DFT results

1. rhombohedral N1 O1 Zr6 (space group R-3, rhombohedral), neutral Zr vacancy, cell size N_atoms = 32: PBEsol density of states within about 0.4 eV of the Fermi level 0.789 states/eV per atom
2. orthorhombic As2 In3 P1 (space group Imm2, orthorhombic), (100)-oriented surface, 4.3 Å thin film: HSE06 computed smallest direct gap 2.385 eV [measured: bulk As2 In3 P1 (alloy, F-43m): band gap 0.7 eV (0 K, transmission edge and photoluminescence)]
3. tetragonal Al12 Nb1 Zr3 (space group P4mm, tetragonal), Ge substitutional on Al (site 2 of 8), 1/24 substitution: HSE06 density of states within about 0.4 eV of the Fermi level 0.260 states/eV per atom
4. RbNa2AsCl6 (space group R-3): HSE06 density 2.214 g/cm³, mean distance to the nearest neighbour 2.645 Å, lattice constant a 6.837 Å, lattice constant c 23.29 Å, mean distance from Na to its 6 nearest neighbours 2.809 Å
5. hexagonal Si3 Ti1 W1 Zr3 (space group P-6c2, hexagonal), neutral Zr self-interstitial, cell size N_atoms = 32: LDA density of states within about 0.4 eV of the Fermi level 0.590 states/eV per atom
6. monoclinic Ag2 Ir4 Ni1 (space group Cm, monoclinic): MACE-MPA-0 (machine-learned potential) formation energy 0.39 eV per atom
7. BaRuZnP (space group P4/nmm), (100) surface, 7.9 Å film: BEEF-vdW (remark: doubtful: it includes the strain energy of another functional's geometry) surface energy 0.85 J/m²
8. tetragonal Al1 Ni4 P1 Pd1 (space group P4/mmm, tetragonal): HSEsol density of states within about 0.4 eV of the Fermi level 0.133 states/eV per atom